Computed values

Q: What does HSE06@PBE give for cubic perovskite BaZrO3 (6 GPa)?
A: The calculated Eg is 5.07 eV.
Experimentally, BaZrO3 (Pm-3m) at ambient pressure has a band gap of 4.97 eV (powder, 295 K, diffuse reflectance).

Task: estimate the PBEsol result for Ga6InAlN8 [P-42m] ((001) plane strained biaxially by -0.5%).
Answer: strain along the (001) plane normal 0.567 %

Task: estimate the SevenNet-0 (machine-learned potential) result for HfGeO4 [Pnc2] (remark: without LO-TO splitting).
Answer: highest-frequency Γ mode without LO–TO splitting 745 cm-1

Task: estimate the r2SCAN result for KLaTi2O6 [Pmm2] (remark: doubtful).
Answer: average nearest-neighbour interatomic distance 2.081 angstrom

Task: estimate the r2SCAN+D3(BJ) result for WNb2ReS8 [Pmm2] ((001) plane strained biaxially by -1%).
Answer: unit-cell parameter a 3.192 angstrom, length of lattice vector b 12.10 angstrom, lattice parameter c 5.612 angstrom, mass per unit volume 6.222 g cm⁻³, average nearest-neighbour interatomic distance 2.407 angstrom and shortest W–neighbor distance in the first coordination shell 2.404 angstrom

Task: estimate the SevenNet-l3i5 (machine-learned potential) result for CdZn2In2O6 [R3m] ((11-20) plane strained biaxially by +1.6%).
Answer: volume 14.2 A^3/atom

Q: What does PBE give for TiMoN2 [P-6m2] (6 GPa)?
A: The volume is 9.8 A^3/atom.

Task: estimate the HSE06 result for TiSiO4 [Cmmm] (under biaxial strain of +1.6% in the (010) plane, other dimensions fixed).
Answer: calculated Eg 2.60 eV

Task: estimate the HSE06@PBE result for Si3ZrO8 [Cmmm].
Answer: calculated smallest valence-to-conduction band gap at the same k-point 3.354 eV

Q: What does PBE give for NiSi [Pmmn] (4 GPa)?
A: The volume is 11.4 A^3/atom.
As measured, NiSi (Pnma) at ambient pressure has a volume of 12.09 Å³/atom (diffraction).

Q: What does r2SCAN+rVV10 give for Sn2Re2SeTe7 [P3m1]?
A: The volume is 27.8 A^3/atom.

Task: estimate the PBE+D3(BJ)-ATM result for zinc-blende GaN [F-43m] (+2.4% biaxial strain in the (001) plane) (remark: without LO-TO splitting).
Answer: highest-frequency Γ mode without LO–TO splitting 516 cm-1
Experimentally, unstrained GaN (F-43m) has a highest zone-centre phonon of 552 cm⁻¹.

Q: What does PBEsol give for LiScSe2 [Imma] (remark: doubtful: a reported test of magnetic order or of stability may not show what is said of it)?
A: The largest normal-mode wavenumber at the simulation cell's Brillouin-zone center is 256.2 cm-1.

Task: estimate the PBEsol result for TaW [P3m1].
Answer: E_form 0.34 eV atom⁻¹

Task: estimate the PBE+D3(BJ) result for SbVF8 [C2/m] (on the lattice of SbTaF8).
Answer: electronic density of states near the Fermi level (within about 0.2 eV) 0.318 states/eV per atom, spin polarisation in the vicinity of the Fermi level 67.89 % and maximum site-projected spin moment 0.502 μ_B

Q: What does r2SCAN+rVV10 give for HfVS4 [P-3m1] (remark: doubtful: it includes the strain energy of another functional's geometry)?
A: The E_form is -1.42 eV atom⁻¹.

Q: What does LDA give for ordered Ge0.25Si0.75 [R-3m]?
A: The B0 is 91 GPa.

Q: What does GW (G0W0@PBE) give for In2Al2S3Se [Pm]?
A: The calculated smallest valence-to-conduction band gap at the same k-point is 2.576 eV.

Q: What does PBEsol give for CSi2 [I-4m2]?
A: The Debye temperature ΘD from the average sound velocity is 702.7 K.

Q: What does PBEsol give for Ti4AlN3 [P6_3/mmc]?
A: The unit-cell parameter a is 2.964 angstrom, the lattice parameter c is 23.27 angstrom, the mass per unit volume is 4.886 g cm⁻³ and the average nearest-neighbour interatomic distance is 2.165 angstrom.
In the lab, it shows a = 2.98, c = 23.37 Å (MAX phase) and a density of 4.6 g/cm³ (polycrystal, under 1 vol% TiN).

Q: What does PET-MAD-S 1.6 (machine-learned potential) give for GaAl3B2N6 [P3m1]?
A: The Voigt–Reuss–Hill shear modulus is 99.01 GPa, the E_Hill is 260.0 GPa, the c11 is 338.9 GPa, the c12 is 195.1 GPa, the c13 is 117.7 GPa and the c33 is 565.3 GPa.

Q: What does PBE give for MgZn2O3 [Cm] ((010) plane strained biaxially by +1%)?
A: The electron band mass is 0.22 m₀.

Task: estimate the LDA (VWN)+SOC result for RuAl2 [I4/mmm].
Answer: calculated Eg 0.00 eV
In the lab, RuAl2 (Fddd) shows a band gap of 0.3 eV (polycrystal, 95% dense, Arrhenius fit of resistivity above 500 K).

Task: estimate the PBEsol result for CdAgPO4 [Cmcm] ((001) plane strained biaxially by -1%).
Answer: unit-cell parameter a 5.512 angstrom, length of lattice vector b 8.953 angstrom, lattice parameter c 6.951 angstrom, mass per unit volume 6.105 g cm⁻³, average nearest-neighbour interatomic distance 1.757 angstrom and shortest P–neighbor distance in the first coordination shell 1.539 angstrom